{"formula": "CaCo2Zn9", "sg": "#191", "case": "biaxially strained by -3.6% in the (0001) plane", "xc": "DFT-PBEsol", "cell parameter a [Å]": 8.034, "unit-cell parameter c [Å]": 3.144, "density [g/cm³]": 7.053, "average nearest-neighbor distance [Å]": 2.479, "shortest Zn nearest-neighbour distance [Å]": 2.319, "longest center-to-vertex distance in the Zn coordination polyhedron [Å]": 3.144}
{"formula": "KLi2CuS2", "sg": "#187", "xc": "DFT-PBEsol", "cell parameter a [Å]": 4.532, "unit-cell parameter c [Å]": 5.952, "density [g/cm³]": 2.834, "average nearest-neighbor distance [Å]": 2.679}
{"formula": "CoSi3P3", "sg": "#4", "xc": "DFT-PBE", "cell parameter a [Å]": 5.925, "lattice parameter b [Å]": 5.724, "unit-cell parameter c [Å]": 12.79, "conventional unit-cell parameter β [degrees]": 90.10, "measured": "a = 5.899, b = 5.703, c = 12.736 Å (single crystal, single-crystal X-ray diffraction, on the paper's own axes)"}
{"formula": "body-centered cubic elemental sodium", "xc": "DFT-PBEsol", "cell parameter a [Å]": 4.153, "density [g/cm³]": 1.066, "average nearest-neighbor distance [Å]": 3.597, "measured": "a = 4.225 Å, density = 0.97 g/cm³ (β, bcc, 293 K)"}
{"formula": "tungsten mononitride", "sg": "#194", "xc": "DFT-PBEsol", "cell parameter a [Å]": 2.831, "unit-cell parameter c [Å]": 11.49, "density [g/cm³]": 16.47, "average nearest-neighbor distance [Å]": 2.158, "shortest W nearest-neighbour distance [Å]": 2.140, "longest center-to-vertex distance in the W coordination polyhedron [Å]": 2.214, "measured": "WN (hexagonal, P-6m2): density = 15940 kg/m³"}
{"formula": "lead zirconate titanate 50/50", "sg": "#123", "case": "pressurized to 9 GPa", "xc": "DFT-PBE", "cell parameter a [Å]": 4.032, "unit-cell parameter c [Å]": 7.983, "density [g/cm³]": 8.309, "average nearest-neighbor distance [Å]": 2.131}
{"formula": "ScSnGeSbSe5", "sg": "#156", "case": "biaxially strained by +2% in the (0001) plane", "xc": "rVV10", "cell parameter a [Å]": 4.155, "unit-cell parameter c [Å]": 16.15, "density [g/cm³]": 5.178, "average nearest-neighbor distance [Å]": 2.840, "shortest Ge nearest-neighbour distance [Å]": 2.832, "longest center-to-vertex distance in the Ge coordination polyhedron [Å]": 2.990}
{"formula": "Nb2SSe2Te", "sg": "P3m1", "case": "+0.5% biaxial strain in the (0001) plane", "xc": "PBE+D3(BJ)", "cell parameter a [Å]": 3.457, "unit-cell parameter c [Å]": 12.58, "density [g/cm³]": 6.420, "average nearest-neighbor distance [Å]": 2.583, "shortest Nb nearest-neighbour distance [Å]": 2.447, "longest center-to-vertex distance in the Nb coordination polyhedron [Å]": 2.603}